DFT results

We ran PBE on ZnNa2Ge2S6 (Cc) (remark: it relaxed far from the starting structure) and found that its volume is 25 Å³/atom. Experiment gives ZnNa2Ge2S6 (Cc) a volume of 22.68 Å³/atom (293 K, diffraction).

We ran AM05 on rock-salt rubidium fluoride and found that its isotropic shear modulus is 13.7 GPa, its isotropic Young's modulus is 34.5 GPa, its isotropic Poisson's ratio is 0.260, its elastic constant C11 is 48.0 GPa, its elastic constant C12 is 11.8 GPa and its elastic constant C13 is 11.8 GPa. In the lab, it shows a shear modulus of 13 GPa (rocksalt), a Young's modulus of 33.35 GPa (NaCl structure, polycrystal, 298 K, Voigt-Reuss-Hill average of single-crystal constants, from single-crystal elastic constants), a Poisson's ratio of 0.303 (rock salt, single crystal, 300 K, Hill average from single-crystal constants, ultrasonic pulse), a C11 of 55.2 GPa (NaCl type, single crystal, 298 K) and a C12 of 12.5 GPa (rock salt, single crystal).

We ran revPBE+D3 on rock-salt ytterbium telluride and found that its elastic constant C33 is 131 GPa, its elastic constant C44 is 19.4 GPa and its elastic constant C66 is 19.4 GPa.

When C15 Al2Sc is calculated with optB86b-vdW, the formation energy is -0.5 eV/atom. As measured, Al2Sc (Fd-3m) has a formation enthalpy of -141.6 kJ/mol (reaction calorimetry).

We ran revPBE+D3 on NaCl-type cerium nitride and found that its formation energy is -1.5 eV/atom. When it is measured, the formation enthalpy is -78 kcal/mol (298 K).

When antifluorite Mg2Sn (Fm-3m) is calculated with HSE06+D3, the static dielectric constant is 21. In experiments on it, the static permittivity is 23.75.

We ran revPBE+D3 on zvyagintsevite (PbPd3) and found that its lattice constant a is 4.026 Å. When PbPd3 (Pm-3m) is measured, a = 4.022 Å (ordered Cu3Au type).

When SbSeI (Pnma) is calculated with PBEsol, the calculated least direct gap is 1.32 eV.